[r²SCAN] RhCaAs [P213], at p = 2 GPa: mean atomic volume = 21.0 Å3/atom
[SOGGA] NaKRbP [P63mc]: mean atomic volume = 31.2 Å3/atom
[LDA] Zn3Mn2Hf [P4/mmm] (remark: not the ground state): mean atomic volume = 13.5 Å3/atom
[MACE-MPA-0 (machine-learned potential)] Mn2WGe [P4/mmm]: mean atomic volume = 12.7 Å3/atom
[HSE06] GaScO3 [Pmn21]: mean atomic volume = 11.5 Å3/atom
[PET-MAD-S 1.6+D3(BJ) (machine-learned potential)] ordered Al0.25In0.75Br3 [C2], (100) biaxial strain, ε = +2.4%: mean atomic volume = 31.3 Å3/atom
[rev-vdW-DF2] GeBiS [C2/m]: mean atomic volume = 27.0 Å3/atom
[r2SCAN+D3(BJ)] CHF3 [P63], at 8 GPa: mean atomic volume = 8.4 Å3/atom
[r²SCAN] BaSnCl4 [P4/mmm]: mean atomic volume = 30.0 Å3/atom
[CHGNet 0.3.0 (machine-learned potential)] PbGe3C2 [P3m1], (11-20) biaxial strain, ε = -0.75% (remark: doubtful: it relaxed to a cell whose proportions differ from the given one's by over 8%): mean atomic volume = 18.5 Å3/atom
[HSE06] Ir3FeZr4 [I4/mmm]: mean atomic volume = 17.5 Å3/atom
[PBEsol] CuPdV2S4 [P312]: mean atomic volume = 15.2 Å3/atom
[r²SCAN] CuAu2 [Cmcm]: mean atomic volume = 15.7 Å3/atom
[PET-OMat-S (machine-learned potential)] TiIr2Ga [I4/mmm], -2% uniaxial strain along [001]: mean atomic volume = 14.6 Å3/atom
[r²SCAN] CuPt2NiAl4 [Cmmm]: mean atomic volume = 13.4 Å3/atom
[PET-OMat-S (machine-learned potential)] In4B3P7 [Imm2], at p = 12 GPa: mean atomic volume = 17.0 Å3/atom
[PBEsol] Nb2MoRu [P4/mmm]: mean atomic volume = 15.9 Å3/atom
[r2SCAN+D3(BJ)] C20H16Br4FeS8Se8 [P-1]: mean atomic volume = 15.7 Å3/atom
[Stillinger-Weber (force field)] ordered Cd0.4Hg0.2Zn0.4Te [R3m], R3m-type order, 40% pairs of dissimilar atoms: mean atomic volume = 31.5 Å3/atom
[LDA] PtCoNi2B4 [Pm]: mean atomic volume = 8.3 Å3/atom
[PET-OMat-S (machine-learned potential)] Al2Mo4CN [P-31m]: mean atomic volume = 13.0 Å3/atom
[PBEsol] MoPd4 [I4/m], +2% biaxial strain in the (001) plane: mean atomic volume = 14.7 Å3/atom
[r²SCAN] Ti5Ga2N3 [R-3m], at 6 GPa: mean atomic volume = 11.9 Å3/atom
[PBEsol] Zn2Hg3Te5 [I-4m2]: mean atomic volume = 31.8 Å3/atom
[SevenNet-l3i5 (machine-learned potential)] Pd6MnV [P4/mmm], at p = 10 GPa: mean atomic volume = 14.2 Å3/atom
[r²SCAN] Sn3Ge3Se5Te [P4mm], (001) biaxial strain, ε = +0.8%: mean atomic volume = 26.6 Å3/atom
[r²SCAN] Ni4Pt2FeMn [P-4m2]: mean atomic volume = 12.5 Å3/atom
[SevenNet-l3i5 (machine-learned potential)] CrTiHf2N4 [Pmm2], (100) biaxial strain, ε = +0.8%: mean atomic volume = 10.7 Å3/atom
[PBEsol+D3(BJ)-ATM] KCN [Cc], at 0.5 GPa: mean atomic volume = 20.9 Å3/atom
[LDA] Co2Pt [Cmcm], -3.6% uniaxial strain along [100]: mean atomic volume = 11.7 Å3/atom
[HISS] InAuSe2 [R-3m]: mean atomic volume = 22.0 Å3/atom
[MACE-MPA-0 (machine-learned potential)] SrRuO3 [P63mc], at 15 GPa (remark: doubtful): mean atomic volume = 12.1 Å3/atom [measured: SrRuO3 (Pnma) at ambient pressure: volume 12.08 Å³/atom (diffraction)]